Calculated properties

crystal, space group, case, functional, remark, result, lab value
ordered Hg0.5Zn0.5S, P3m1, under uniaxial strain of +1.6% in the [0001] direction, PET-MAD-S 1.6 (machine-learned potential), -, lowest optical phonon at the zone centre (negative if imaginary) 38.33 cm⁻¹, -
CuInS2, I-42d, using the CuGaS2 cell parameters, PW91, -, calculated band gap 0.27 eV, "unstrained CuInS2 (tetragonal, I-42d): band gap = 1.5 eV (direct)"
FeP, Pnma, using the FeAs cell parameters, DFT-LDA, -, largest spin moment on one atom 1.129 μB, "unstrained FeP (MnP type, Pnma): ordered moment = 0.41 μB (for Fe, double-helix order)"
ordered Ge0.875Sn0.125, P3m1, +1% isotropic strain within the (0001) plane, GFN1-xTB (tight binding), -, "energy relative to the unstrained cell 1.465 meV/atom; mean in-plane stress, positive in tension 0.893 GPa", -
chalcopyrite CuGaSe2, I-42d, -, DFT (PBE), -, calculated smallest direct gap 0.201 eV, "band gap = 1.68 eV (chalcopyrite, 300 K)"
ZB InP, -, "uniaxial [110] strain of -1.5%, laterally clamped", GFN1-xTB (tight binding), -, lowest optical phonon at the zone centre (negative if imaginary) 340.3 cm⁻¹, -
Sn3TiS4Se4, P3m1, -, PBE+D3(BJ), doubtful: the gap is so narrow that the bands may be inverted, hole mass (harmonic mean over directions) 0.194 m_e, -
SnSi5C6, P3m1, under uniaxial strain of -4.5% in the [0001] direction, r2SCAN+D3(BJ)-ATM, -, "energy relative to the unstrained cell 38.65 meV/atom; uniaxial stress, positive in tension -24.97 GPa", -
Li2Cr3SeO8, R-3m, -, DFT (PBEsol), -, magnetic moment 0.57 μB/atom, -
PbTiN2, R-3m, under 4 GPa, DFT (PBE), -, lattice constant a 3.170 Å; lattice constant c 17.84 Å; density 9.087 g/cm³; mean distance to the nearest neighbour 2.250 Å; shortest distance from Pb to its first shell of neighbours 2.641 Å; longest distance from Pb to its first shell of neighbours 2.641 Å, -
cubic Ag2O, Pn-3m, -, MACE-MPA-0 (machine-learned potential), -, volume 18.8 Å³/atom, volume = 17.98 Å³/atom (diffraction)
ordered Sc0.5In0.5N, Pmm2, +1.5% biaxial (001) strain at constant perpendicular cell length, DFT (PBEsol), -, electron effective mass 0.18 m_e, -
L12 Ag3In, -, -, DFT (PBEsol), -, density 10.27 g/cm³; mean distance to the nearest neighbour 2.926 Å; lattice constant a 4.138 Å; shortest distance from Ag to another atom 2.926 Å, a = 4.144 Å (diffraction)
ordered Si0.5Ge0.5, Pmma, +3% isotropic strain within the (010) plane, GFN1-xTB (tight binding), -, "energy relative to the unstrained cell 17.95 meV/atom; mean in-plane stress, positive in tension 3.990 GPa", -
Sr2TiNbO6, P4/mmm, -, SevenNet-0 (machine-learned potential), without LO-TO splitting, highest zone-center phonon 582 cm-1, -
ordered SrHf0.5Ti0.5O3, Pmm2, strained +3.6% in shear between [001] and [010], DFT (PBEsol), -, energy relative to the unstrained cell 4.154 meV/atom; shear stress 2.884 GPa, -
AlSiGeTaO8, I-4m2, -, DFT-LDA, doubtful, hole mass (harmonic mean over directions) 1.396 m_e, -
Sn2AsI, Pmc21, under uniaxial strain of -2.4% in the [001] direction, DFT-LDA, -, density of states within about 0.2 eV of the Fermi level 0.231 states/eV per atom, -
rock-salt LiBr, Fm-3m, at 0.5 GPa, SevenNet-0 (machine-learned potential), -, volume 20.6 Å³/atom, LiBr (Fm-3m) at ambient pressure: volume = 20.81 Å³/atom (diffraction)
body-centered cubic Nb, -, under 6 GPa, vdW-DF-cx, -, calculated band gap 0.00 eV, "Nb (Im-3m) at ambient pressure: band gap = 0 eV (a metal, no gap)"
Sn2CGe, R3m, +2.25% biaxial (0001) strain at constant perpendicular cell length, DFT-LDA, doubtful, mean Fermi velocity 4.376 10⁵ m/s, -
VSSe, P-6m2, -1% isotropic strain within the (0001) plane, PBE+D3(BJ), -, volume 17.5 Å³/atom, -
TiGeN2O, Cc, strained +2.25% in shear between [001] and [100], DFT (PBE), -, calculated band gap 2.50 eV, -
VN, P63/mmc, -3% biaxial (0001) strain at constant perpendicular cell length, DFT (r2SCAN), -, "density of states within about 0.2 eV of the Fermi level 0.368 states/eV per atom; mean Fermi velocity 3.034 10⁵ m/s; energy relative to the unstrained cell 39.61 meV/atom; mean in-plane stress, positive in tension -26.14 GPa", -